We ran DFT-PBEsol on SnSi3O8 (Pmmm, No. 47) (-2% biaxial strain in the (001) plane) and found that its calculated minimum direct band gap is 3.558 eV. We ran GFN1-xTB (tight binding) on SiGe9 (R3m, No. 160) (remark: doubtful: the gap is so narrow that the bands may be crossed or inverted) and found that its calculated minimum direct band gap is 0.058 eV. We ran PBE0 on Mo4S3Te5 (Pm, No. 6) (+3% biaxial strain in the (001) plane) and found that its calculated minimum direct band gap is 2.031 eV. When Hg2BrI (I4mm, No. 107) (on the lattice of Hg2ClI) is calculated with HSE06@PBE, the calculated minimum direct band gap is 3.051 eV. When rutile SnO2 (P42/mnm) (+2.4% biaxial strain in the (110) plane) is calculated with GW (G0W0 from PBE), the calculated minimum direct band gap is 1.616 eV. Measurements on unstrained SnO2 (tetragonal, P42/mnm) find a band gap of 3.6 eV. We ran GLLB-SC on CsTlP2S6 (Imm2, No. 44) (+1.2% biaxial strain in the (100) plane) and found that its calculated minimum direct band gap is 3.369 eV. When LiNbO3 (Pna2_1, No. 33) (+2.4% biaxial strain in the (001) plane) is calculated with HSE06@PBE, the calculated minimum direct band gap is 4.832 eV. When unstrained LiNbO3 (R3c) is measured, the smallest direct gap is 4.12 eV (optical absorption). When SnPb3Se2Te2 (Pm) is calculated with DFT (LDA), the calculated minimum direct band gap is 0.194 eV. We ran HSE06@PBE on matlockite-type BaFCl (P4/nmm, No. 129) (at 0.5 GPa) and found that its calculated minimum direct band gap is 6.854 eV. We ran B3LYP on scheelite-type NaTcO4 (I41/a) and found that its calculated minimum direct band gap is 4.579 eV. We ran HSE06@PBE on SrZn2P2 (P-3m1, No. 164) (+4.5% shear strain between [11-20] and [0001]) and found that its calculated minimum direct band gap is 1.730 eV. Experimentally, unstrained SrZn2P2 (P-3m1) has a smallest direct gap of 1.89 eV (powder, diffuse reflectance). When 2H-SiGe (+1.2% uniaxial strain along [11-20]) is calculated with GW (G0W0 from PBEsol), the calculated minimum direct band gap is 0.866 eV. When BaSrTi2O6 (Pm, No. 6) (at 6 GPa) is calculated with r²SCANh (remark: doubtful: the cell may not be fully relaxed), the calculated minimum direct band gap is 3.348 eV. Measurements on BaSrTi2O6 (alloy, Pm-3m) find a smallest direct gap of 3.96 eV (film, optical transmittance). We ran PBE0@PBE on tetragonal double perovskite Sr2CdWO6 (I4/m, No. 87) and found that its calculated minimum direct band gap is 5.625 eV. When HgZnS2 (P3m1) (-3.6% biaxial strain in the (0001) plane) is calculated with DFT-r2SCAN, the calculated minimum direct band gap is 0.780 eV. When cubic BaTiO3 (Pm-3m) is calculated with GW (G0W0 from PBE), the calculated minimum direct band gap is 3.180 eV. Measurements on BaTiO3 (Pm-3m) find a band gap of 3.41 eV (thermal gap from high-temperature equilibrium conductivity (above 600 C), conductivity minimum vs PO2). We ran AM05+U on Cu2InGaO4 (P-3m1, No. 164) and found that its calculated minimum direct band gap is 1.492 eV. When InAlN2 (P-6m2, No. 187) is calculated with PBE0@PBE, the calculated minimum direct band gap is 3.230 eV. Experiment gives Al0.5In0.5N (alloy, wurtzite, P63mc) an optical gap of 2.56 eV (film, sputtered on sapphire, degenerate n-type 10^20-10^21 cm-3, Burstein-Moss shifted). When BaGeF6 (R-3m, No. 166) (+1.6% biaxial strain in the (0001) plane) is calculated with DFT-PBE, the calculated minimum direct band gap is 5.514 eV. When Be4Se3S (P-43m, No. 215) (-3% biaxial strain in the (111) plane, other dimensions held) is calculated with HSE06@PBE, the calculated minimum direct band gap is 3.201 eV. We ran PBE+D3(BJ) on SiGe5N8 (Pm, No. 6) and found that its calculated minimum direct band gap is 2.292 eV. When KI (Fm-3m) (-1.5% uniaxial strain along [110]) is calculated with HSE06@PBE, the calculated minimum direct band gap is 4.884 eV. In experiments on unstrained KI (rocksalt, Fm-3m), the band gap is 6.0 eV. We ran HSEsol on Al5P2As3 (Cm, No. 8) (on the lattice of Ga5P2As3) and found that its calculated minimum direct band gap is 3.016 eV. We ran MS2 on Sc2Ge2Te5 (P-3m1, No. 164) (+1.2% biaxial strain in the (0001) plane) and found that its calculated minimum direct band gap is 0.730 eV. We ran GLLB-SC on Ba2TiSnO6 (P4mm, No. 99) (+1% biaxial strain in the (001) plane, other dimensions held) and found that its calculated minimum direct band gap is 4.568 eV. When Tl3VSe4 (I-43m) is calculated with GW (G0W0 from PBE), the calculated minimum direct band gap is 2.613 eV. When KHfPBr2 (P-6m2, No. 187) is calculated with HSEsol, the calculated minimum direct band gap is 1.687 eV. We ran DFT-PBE on GeSi2O6 (C222, No. 21) (+3% uniaxial strain along [010]) and found that its calculated minimum direct band gap is 4.447 eV. When AlBP2 (P-6m2, No. 187) is calculated with r²SCAN+D3(BJ), the calculated minimum direct band gap is 0.679 eV. We ran GW (G0W0 from LDA) on SnPtS4 (P3m1, No. 156) (-2.4% uniaxial strain along [11-20]) and found that its calculated minimum direct band gap is 2.105 eV. We ran HSE06@PBE on GaAlAs2 (Cm) (+1.6% uniaxial strain along [100], other dimensions held) and found that its calculated minimum direct band gap is 1.720 eV. When Cu4InGa3O8 (P-3m1, No. 164) (-1% biaxial strain in the (10-10) plane) is calculated with optB88-vdW, the calculated minimum direct band gap is 1.298 eV.